Computed values

DFT-r2SCAN gives Tl$_{3}$Pd$_{13}$ (Im$\bar{3}$m, #229) an enthalpy of formation of -0.16 eV per atom.

DFT-r2SCAN predicts that VCaNaO$_{4}$ (Cmcm, #63) has an enthalpy of formation of -2.84 eV per atom.

HSE06+D3 gives PbI2 (P-3m1) an enthalpy of formation of -0.67 eV per atom. Measurements on it find a formation enthalpy of -41.85 kcal/mol (CdI2 type, 298 K).

DFT-r2SCAN predicts that CuAcC (C2/m, #12) has an enthalpy of formation of -0.16 eV per atom.

DFT-r2SCAN gives SnGaBaF$_{7}$ (P$\bar{1}$, #2) an enthalpy of formation of -3.18 eV per atom.

r2SCAN+rVV10 gives AlYCaBaPo$_{5}$ (Cmc2$_{1}$, #36) an enthalpy of formation of -1.24 eV per atom.

DFT (LDA) predicts that ScMg$_{2}$SbO$_{6}$ (R3, #146) has an enthalpy of formation of -2.84 eV per atom.

DFT-r2SCAN predicts that soda ash (C2/m, #12) has an enthalpy of formation of -1.89 eV per atom. In the lab, Na2CO3 (C2/m) shows a formation enthalpy of -1.951 eV/atom (298 K, tabulated standard enthalpy of formation).

DFT-r2SCAN gives RbIr2As2 (I4/mmm) an enthalpy of formation of -0.55 eV per atom.

DFT-r2SCAN predicts that Ba2SrPd2 (R-3) has an enthalpy of formation of -0.52 eV per atom.

DFT-r2SCAN gives Pd$_{3}$Ca (P6$_{3}$/mmc, #194) an enthalpy of formation of -0.49 eV per atom.

DFT-r2SCAN predicts that SnCdNi$_{2}$Y$_{4}$ (I4/mcm, #140) has an enthalpy of formation of -0.53 eV per atom.

DFT-r2SCAN predicts that Rh$_{4}$SrGe$_{4}$ (I4/m, #87) (no spin) has an enthalpy of formation of -0.56 eV per atom.

r2SCAN+rVV10 predicts that LiLaBi (P63/mmc) has an enthalpy of formation of -0.90 eV per atom.

r2SCAN+rVV10 predicts that barium digermanide (P6/mmm, #191) has an enthalpy of formation of -0.56 eV per atom.

DFT-r2SCAN predicts that CaAsO2I (Cmcm) has an enthalpy of formation of -1.87 eV per atom.

r2SCAN+rVV10 predicts that BaC$_{6}$ (P6$_{3}$/mmc, #194) has an enthalpy of formation of -0.16 eV per atom.

DFT (LDA) gives SnAlBa$_{3}$F$_{5}$ (R3m, #160) an enthalpy of formation of -3.14 eV per atom.

DFT-r2SCAN predicts that NaNiCoO4 (P2/m) has an enthalpy of formation of -1.36 eV per atom.

r2SCAN+rVV10 gives rubidium hexafluoroantimonate (R$\bar{3}$, #148) an enthalpy of formation of -2.83 eV per atom.

DFT-r2SCAN predicts that α-Al$_{4}$SiC$_{4}$ has an enthalpy of formation of -0.09 eV per atom.

DFT-r2SCAN gives Sn$_{2}$NiLa (Cmcm, #63) an enthalpy of formation of -0.70 eV per atom.

DFT-PBE gives antimony sulfide (P$\bar{3}$m1, #164) an enthalpy of formation of -0.22 eV per atom. Experimentally, Sb2S3 (orange) has a formation enthalpy of -0.3053 eV/atom.

DFT-r2SCAN gives half-Heusler SnPtMg an enthalpy of formation of -0.73 eV per atom.